{"formula": "Bi₂S₂Se", "sg": "R3m, #160", "xc": "PET-OMAD-S+D3(BJ) (machine-learned potential)", "lowest zone-centre optic mode frequency (negative when imaginary) [cm-1]": 44.62}
{"formula": "CoRu₂Sb", "sg": "Fm-3m, #225", "xc": "HSE06", "DOS within ~0.2 eV of E_F [states/eV per atom]": 0.279, "spin polarization P close to the Fermi level [%]": 52.19, "maximum site-projected spin moment [μ_B]": 2.210}
{"formula": "Pd2CoNiGe2", "sg": "P-4m2", "xc": "r²SCAN", "ΔH_f [eV atom⁻¹]": -0.35}
{"formula": "Mg₄PdPt₂Zn", "sg": "R-3m, #166", "xc": "PBEsol", "elastic tensor component C33 [GPa]": 204.3, "elastic tensor component C44 [GPa]": 31.24, "ν_H": 0.363, "longitudinal sound velocity v_l (polycrystalline) [km/s]": 4.104, "polycrystalline shear wave velocity [km/s]": 1.905, "Debye characteristic temperature from elastic data [K]": 255.1}
{"formula": "ReS₃SeTi", "sg": "R3m, #160", "xc": "rVV10", "elastic tensor component C13 [GPa]": 11.94, "elastic tensor component C33 [GPa]": 68.11, "elastic tensor component C44 [GPa]": 16.47, "maximum site-projected spin moment [μ_B]": 0.250, "ν_H": 0.309}
{"formula": "Au₄PdY", "sg": "Cmcm, #63", "xc": "SG4", "ΔH_f [eV atom⁻¹]": -0.51}
{"formula": "C17H22B10", "sg": "P-1", "case": "at 1.5 GPa", "xc": "rVV10", "unit cell dimension b [Å]": 11.47, "calculated density [g cm⁻³]": 1.368, "average nearest-neighbor distance [Å]": 1.169, "d_min(B–first shell) [Å]": 1.177, "largest B–ligand distance in the first coordination shell [Å]": 1.189, "observed": "C17H22B10 (P-1): a = 6.971, b = 11.76, c = 12.98 Å (single crystal, 293 K, single-crystal X-ray diffraction, on the paper's own axes)"}
{"formula": "MgO₁₀", "sg": "P4/mmm, #123", "xc": "rev-vdW-DF2", "calculated density [g cm⁻³]": 2.600, "average nearest-neighbor distance [Å]": 1.349, "unit-cell parameter a [Å]": 4.945, "lattice parameter c [Å]": 4.812, "average distance from the Mg site to its 8 nearest neighbors [Å]": 2.212}
{"formula": "Co₄CuIn₃", "sg": "P4/mmm, #123", "xc": "PET-OMat-S (machine-learned potential)", "VRH shear modulus G [GPa]": 45.17, "Young's modulus (Voigt–Reuss–Hill average) [GPa]": 120.6, "elastic tensor component C11 [GPa]": 141.1, "elastic tensor component C12 [GPa]": 113.2, "elastic tensor component C13 [GPa]": 104.8, "elastic tensor component C33 [GPa]": 170.2}
{"formula": "C5H5FAtN", "sg": "P21/m", "xc": "r²SCAN+D4", "average volume per atom [Å³ per atom]": 14.3}
{"formula": "tetragonal Pt₂Si", "case": "+2.4% isotropic strain within the (100) plane", "xc": "r²SCAN+D3(BJ)-ATM+SOC", "average volume per atom [Å³ per atom]": 15.6, "observed": "unstrained Pt2Si (I4/mmm): volume = 15.49 Å³/atom (diffraction)"}
{"formula": "Br₂GaI", "sg": "C2/m, #12", "xc": "rev-vdW-DF2", "remark": "doubtful", "reciprocal of the direction-averaged inverse hole effective mass [m0]": 7.461}
{"formula": "Al₅Ga₃N₈", "sg": "C222, #21", "case": "uniaxially strained by -0.75% along [100]", "xc": "mBJ", "remark": "doubtful", "reciprocal of the direction-averaged inverse hole effective mass [m0]": 0.628}
{"formula": "GaSe₂Te₂TlZn", "sg": "C2, #5", "xc": "HSE06", "theoretical minimum vertical band gap [eV]": 1.052, "reciprocal of the direction-averaged inverse hole effective mass [m0]": 0.220}
{"formula": "CoNb", "sg": "R-3m, #166", "xc": "MACE-MPA-0 (machine-learned potential)", "remark": "doubtful: it relaxed to a cell whose proportions differ from the given one's by over 8%", "ΔH_f [eV atom⁻¹]": 0.21}
{"formula": "CaClI", "sg": "C2/m", "xc": "r²SCAN+D3(BJ)", "remark": "doubtful", "reciprocal of the direction-averaged inverse hole effective mass [m0]": 1.091}
{"formula": "Cs₂CuKRb₂Sb₂", "sg": "R-3m, #166", "case": "-1% isotropic strain within the (10-10) plane", "xc": "GW (G0W0@r²SCAN)", "theoretical VBM–CBM gap [eV]": 1.66}
{"formula": "MgZn3Se4", "sg": "P3m1", "xc": "PET-OMat-S (machine-learned potential)", "elastic tensor component C44 [GPa]": 19.65, "ν_H": 0.304, "longitudinal sound velocity v_l (polycrystalline) [km/s]": 4.283, "polycrystalline shear wave velocity [km/s]": 2.271, "Debye characteristic temperature from elastic data [K]": 260.3}
{"formula": "Ge₄NiPt₃Zr₄", "sg": "Pm, #6", "case": "uniaxially strained by +3% along [010]", "xc": "PET-OMAD-S (machine-learned potential)", "average volume per atom [Å³ per atom]": 16.6}
{"formula": "GeIr", "sg": "P6₃/mmc, #194", "xc": "HSEsol", "lowest zone-centre optic mode frequency (negative when imaginary) [cm-1]": 85.98}
{"formula": "HfO₄Zr", "sg": "I4₁/amd, #141", "xc": "revTPSS", "theoretical VBM–CBM gap [eV]": 3.57}
{"formula": "Ba2Zn2Se3S", "sg": "P1", "xc": "PBEsol+D3(BJ)", "remark": "doubtful: it includes the strain energy of another functional's geometry", "energy relative to the ordered Pm structure [meV atom⁻¹]": 1.972}
{"formula": "C11H12FIN4O3", "sg": "P1", "case": "at 2 GPa", "xc": "HSE12s+SOC", "remark": "doubtful", "effective mass of electrons [m0]": 1.45}
{"formula": "CH₄N₂S", "sg": "P-42₁m, #113", "xc": "r²SCAN", "effective mass of electrons [m0]": 1.76}
{"formula": "Co₅Fe₃", "sg": "Pmmm, #47", "xc": "MACE-MPA-0 (machine-learned potential)", "average volume per atom [Å³ per atom]": 11.5}
{"formula": "Al₄Hf₂Zr", "sg": "I4/mmm, #139", "xc": "SG4", "ΔH_f [eV atom⁻¹]": -0.37}
{"formula": "AlFeSn", "sg": "I4mm, #107", "xc": "LDA", "total magnetic moment per atom [μB/atom]": 0.32}
{"formula": "V2MoSe2Te4", "sg": "P3m1", "case": "on the lattice of Nb2MoSe2Te4", "xc": "vdW-DF-C09", "total magnetic moment per atom [μB/atom]": 0.20}
{"formula": "Bi₂FeNb₆", "sg": "P-62m, #189", "xc": "r²SCAN+rVV10+SOC", "DOS within ~0.2 eV of E_F [states/eV per atom]": 0.729}
{"formula": "Cu2Sb-type MnAlGe", "sg": "P4/nmm", "case": "-2.25% biaxial strain in the (001) plane", "xc": "HSE06", "DOS within ~0.2 eV of E_F [states/eV per atom]": 0.349, "spin polarization P close to the Fermi level [%]": -22.32, "maximum site-projected spin moment [μ_B]": 3.182, "observed": "unstrained MnAlGe (P4/nmm): ordered moment = 1.4 μB (powder, for Mn, neutron diffraction)"}
{"formula": "Ba₂O₆YZr", "sg": "C2/m, #12", "case": "+2.25% biaxial (010) strain at constant perpendicular cell length", "xc": "PBEsol", "589 nm reflectivity [%]": 8.032, "refractive index at 589 nm": 1.789, "optical constant k at λ = 589 nm": 0.047, "refractive index at 193 nm": 2.501, "optical constant k at λ = 193 nm": 1.238}
{"formula": "Rh₇Si", "sg": "Fm-3m, #225", "xc": "GFN1-xTB (tight binding)", "lowest zone-centre optic mode frequency (negative when imaginary) [cm-1]": 85.64}